Computed values

When In5BN5P [Cm] is calculated with DFT-r2SCAN, the volume is 15 Å³ per atom.
When V3NP [I4/mcm] is calculated with DFT-r2SCAN, the volume is 11 Å³ per atom.
We ran DFT-r2SCAN on Al2Sr2O5 [P4/mmm] and found that its volume is 12 Å³ per atom.
We ran DFT-r2SCAN on V2MgO6 [P-31m] and found that its volume is 10 Å³ per atom. As measured, V2MgO6 (C2/m) has a volume of 11.28 Å³/atom (diffraction).
We ran DFT-PBEsol on TcZnPb2O6 [I4/m] and found that its volume is 12 Å³ per atom.
We ran r²SCAN+D3(BJ) on Ga7InTe2Se6 [P3m1] (+1.6% biaxial strain parallel to (0001)) and found that its volume is 27 Å³ per atom.
We ran PET-OMat-S (machine-learned potential) on NiAuS2 [C2/c] and found that its volume is 18 Å³ per atom.
When KLaSn2O6 [P4/mmm] is calculated with TPSS, the volume is 14 Å³ per atom.
We ran DFT-r2SCAN on In3Sr7O2 [Cmmm] (under uniaxial strain of -1% in the [100] direction) and found that its volume is 29 Å³ per atom.
When BiIn2S [P4/mmm] is calculated with DFT-HSE06, the volume is 27 Å³ per atom.
When NiMg2SrF8 [P2/m] (ferromagnetic alignment) is calculated with rVV10+U, the volume is 13 Å³ per atom.
When YIn2AlN4 [I4/mmm] is calculated with DFT-PBEsol, the volume is 12 Å³ per atom.
We ran rev-vdW-DF2 on PtTiTe4 [P2/m] (1.5 GPa) and found that its volume is 26 Å³ per atom.
We ran N12 on Sn3Pb4S6Se [Cm] (1 GPa) and found that its volume is 25 Å³ per atom.
When TaCoNi2O6 [R3] is calculated with SevenNet-l3i5 (machine-learned potential), the volume is 11 Å³ per atom.
When C12H14MnN4O14 [P-1] is calculated with r²SCAN+rVV10, the volume is 9 Å³ per atom. When it is measured, the volume is 9.99 Å³/atom (297 K, diffraction).